According to optB88-vdW, SnSeS4 [P2/m] (at 2 GPa) has a lowest optical phonon at the zone centre (negative if imaginary) of 77.41 cm⁻¹.
At the r2SCAN level, cubic GaPdFeMn [F-43m] (remark: doubtful; without LO-TO splitting) shows a highest zone-center phonon of 227 cm⁻¹.
At the SCAN0 level, InAl2NAs2 [P3m1] (-1.5% biaxial strain in the (0001) plane) shows a calculated band gap of 0.90 eV.
According to BEEF-vdW, AgCu5 [P4/mmm] (at 20 GPa) has a density of states within about 0.2 eV of the Fermi level of 0.284 states/eV per atom.
At the r2SCAN+D3(BJ) level, trigonal Te₄As₃PCl₄ [P3m1] shows a formation energy of -0.35 eV per atom.
At the rev-vdW-DF2 level, orthorhombic NbSi [Cmcm] (remark: doubtful: it includes the strain energy of another functional's geometry) shows a formation energy of -0.52 eV per atom.
According to PET-OMat-S+D3(BJ) (machine-learned potential), orthorhombic InPS₄ [I222] has a volume of 25.1 Å³ per atom. Measurements on InPS4 (I-4) find a volume of 23.87 Å³/atom (diffraction).
At the PBEsol level, rhombohedral SnLa₂Se [R-3m] shows a density of states within about 0.2 eV of the Fermi level of 0.462 states/eV per atom, a mean Fermi velocity of 3.279 10⁵ m/s, a shear modulus (Hill average) of 24.61 GPa, a Young's modulus (Hill average) of 64.80 GPa, an elastic constant C11 of 85.74 GPa and an elastic constant C12 of 40.86 GPa.
According to PBEsol, monoclinic AgLi₃Ge₂O₆ [P2₁] has a formation energy of -1.64 eV per atom.
According to PBEsol, tetragonal Sn₂Ru [I4/mcm] (+2% biaxial strain in the (110) plane, other dimensions held) (remark: without LO-TO splitting) has a highest zone-center phonon of 213 cm⁻¹.
At the LDA level, Nb3Fe3Ni3InGa2 [Imm2] shows a magnetic moment of 0.31 μB per atom.
According to optB88-vdW, orthorhombic Ga₂Ag₃Ca [Cmmm] has a density of states within about 0.2 eV of the Fermi level of 0.354 states/eV per atom.